Computed values

[HSE06] CaSb₂Sc in I4/mmm: cell volume per atom = 28.5 A^3/atom
[SevenNet-l3i5 (machine-learned potential)] CoRhRu₆ in Pm-3: cell volume per atom = 13.7 A^3/atom
[PET-OMat-S (machine-learned potential)] B₂Ga₄P₅Sb in P3m1: cell volume per atom = 18.7 A^3/atom
[PET-OMAD-S (machine-learned potential)] Ga7N2P3As2 in R3m: cell volume per atom = 18.2 A^3/atom
[PET-MAD-S 1.6 (machine-learned potential)] Pb₂STe₄Zn₃ in R3m: cell volume per atom = 32.6 A^3/atom
[SOGGA] CoMnSi₂Zr in I-4m2: cell volume per atom = 13.5 A^3/atom
[PBEsol] Co₃Fe₄ in I4/mmm: cell volume per atom = 11.0 A^3/atom
[r2SCAN] ordered Mg₀.₁₂₅Zn₀.₈₇₅O in Cm: cell volume per atom = 11.9 A^3/atom
[PBEsol] Se₄WZn in Cc: cell volume per atom = 22.4 A^3/atom
[HISS] VO2 in C2/m: cell volume per atom = 10.2 A^3/atom; vs measured: VO2 (P21/c): volume = 9.79 Å³/atom (diffraction)
[vdW-DF3-opt2] β-GaN: cell volume per atom = 11.6 A^3/atom; vs measured: GaN (P63mc): volume = 11.52 Å³/atom (diffraction)
[r2SCAN] AgCd2GaS4 in Pmn21, -2.4% uniaxial strain along [001]: cell volume per atom = 23.3 A^3/atom; vs measured: unstrained AgCd2GaS4 (Pmn21): volume = 23.30 Å³/atom (293 K, diffraction)